When wurtzite boron phosphide is calculated with r2SCAN meta-GGA, the volume is 12 Å³ per atom. Experiment gives BP (F-43m) a volume of 11.68 Å³/atom (diffraction).
When ZrHfSiGe (space group Pmm2) is calculated with PET-OMat-S (machine-learned potential), the volume is 19 Å³ per atom.